Calculated properties

TlMgNaF4 (I4mm)
functional: PBEsol
volume: 15 A^3/atom

AlZn2Ag (I-4m2)
functional: r²SCAN+SOC
formation energy: 0.0 eV atom⁻¹

ordered Si0.25Ge0.75O2 (C2)
functional: PBEsol
volume: 15 A^3/atom

Hf3ZrTa2N6 (C2)
functional: r2SCAN
N(E) within ~0.4 eV of E_F: 0.321 states/eV per atom
largest normal-mode wavenumber at the simulation cell's Brillouin-zone center: 588.6 1/cm

ordered Ge0.75Sn0.25 (C2/m)
functional: r2SCAN
N(E) within ~0.2 eV of E_F: 0.016 states/eV per atom

LaZn2Ge2 (P-3m1)
functional: r2SCAN
ρ_0 × λ (∥ c): 13.21 10⁻¹⁶ Ω m²

Nb4Ta2C3N3 (P3m1)
functional: PBEsol
calculated VBM–CBM gap: 0.0 eV

Fe2KIO6 (R3)
functional: PBEsol+SOC
magnetic moment: 0.0 Bohr magnetons per atom

scheelite-type ScVO4 (I41/a), -1.5% biaxial strain in the (001) plane
functional: r2SCAN
(001) out-of-plane strain: 1.489 %

HfSSe (P3m1), (0001) biaxial strain, ε = -0.8%
functional: PET-OMat-S+D3(BJ) (machine-learned potential)
volume: 23 A^3/atom

germanium-III, [110], [001] shear strain component = +1.12%
functional: HSE06
calculated VBM–CBM gap: 0.9 eV

silicon monophosphide (SiP) (C2/m), [010] axis strained uniaxially by +1.5%
functional: HSE06+D3(BJ)
calculated smallest valence-to-conduction band gap at the same k-point: 1.111 eV
strain-induced change in total energy: 2.248 meV/atom
uniaxial stress (tension positive): 2.471 GPa
measured: unstrained SiP (Cmc21): band gap 1.71 eV

PdNiO2 (R-3m), -0.5% biaxial strain in the (0001) plane
functional: LDA
volume: 10 A^3/atom

zirconium sulfocarbide MAX phase, +3% (10-10) biaxial strain, out-of-plane dimension fixed
functional: revTPSS
calculated VBM–CBM gap: 0.0 eV
measured: unstrained Zr2CS (211 MAX phase, hexagonal, P63/mmc): band gap 0 eV (metallic, no gap)

Al3Zn2IrY3 (P-62m)
functional: r2SCAN
formation energy: -0.7 eV atom⁻¹

Ag2ZnSnTe4 (I-4), +1.5% biaxial strain in the (001) plane
functional: HSEsol
volume: 31 A^3/atom